Simulation summary

Q: What does DFT-LDA give for Zn7S4Se3 in R3m (R3m order with 14% unlike pairs)?
A: The formation enthalpy is -0.82 eV atom⁻¹.

Task: estimate the GGA-PBEsol result for CoB in Pnma.
Answer: atomic volume 7.5 Å^3/atom
In experiments on CoB (Pnma), the volume is 7.86 Å³/atom (diffraction).

Task: estimate the r²SCAN result for CdHgBr4 in P-4m2.
Answer: effective mass of electrons 0.32 m₀

Task: estimate the GGA-PBEsol result for LaNi2P2 (lanthanum nickel phosphide) in I4/mmm.
Answer: formation enthalpy -1.07 eV atom⁻¹

Q: What does GGA-PBE give for ordered Ga0.5Al0.5Sb in C2/m (+2% biaxial strain in the (001) plane) (remark: doubtful: the k-mesh, or the interpolation on it, may be too coarse)?
A: The DOS within ~0.2 eV of E_F is 0.388 states/eV per atom and the average Fermi velocity is 8.788 10⁵ m/s.

Task: estimate the GGA-PBEsol result for ordered In0.25Ga0.25Al0.5N in P-42m (+1% biaxial strain in the (001) plane).
Answer: total energy per atom referenced to zero strain 1.574 meV atom⁻¹ and ⟨σ_∥⟩ (tension positive) 2.191 GPa

Task: estimate the r²SCAN result for ZrGe in Fm-3m.
Answer: atomic volume 20.5 Å^3/atom

Q: What does LAK give for cubic potassium niobium oxide?
A: The atomic volume is 13.0 Å^3/atom.
Experiment gives KNbO3 (P4mm) a volume of 12.98 Å³/atom (diffraction).

Q: What does GGA-PBE give for BiTiO3 in Pm-3m?
A: The DOS within ~0.2 eV of E_F is 0.480 states/eV per atom.

Q: What does GFN1-xTB (tight binding) give for β-silicon nitride (+2.4% uniaxial strain along [1-100], other dimensions held)?
A: The calculated band gap is 4.60 eV.
Experiment gives unstrained Si3N4 (cubic spinel, Fd-3m) a band gap of 4.8 eV (powder, soft X-ray absorption and emission spectroscopy).

Task: estimate the GGA-PBEsol result for a 2D sheet of ordered W0.5Mo0.5S2 (+3.2% uniaxial strain along a shortest lattice vector).
Answer: conduction band minimum below the vacuum level 4.24 eV

Task: estimate the r2SCAN+rVV10 result for NiMo intermetallic in P-6m2.
Answer: calculated band gap 0.00 eV

Task: estimate the GGA-PBEsol result for ordered Hf0.5Zr0.5Si0.5Ge0.5O4 in Imm2.
Answer: calculated band gap 1.44 eV

Task: estimate the GGA-PBEsol result for In4Al2P3Sb3 in P3m1.
Answer: formation enthalpy -0.14 eV atom⁻¹

Q: What does GGA-PBE give for anatase hafnia?
A: The density is 8.131 g/cm³, the ⟨d_NN⟩ is 2.074 Å, the lattice parameter a is 4.019 Å, the unit cell dimension c is 10.65 Å and the shortest Hf–X distance (X any atom) is 2.074 Å.
As measured, HfO2 (tetragonal, P42/nmc) has a density of 10010 kg/m³, or 10.01 g/cm³.

Task: estimate the r2SCAN+D3(BJ) result for SrCd2As2 (strontium cadmium arsenide) in P-3m1 (+2.4% biaxial strain in the (0001) plane, other dimensions held).
Answer: calculated band gap 0.60 eV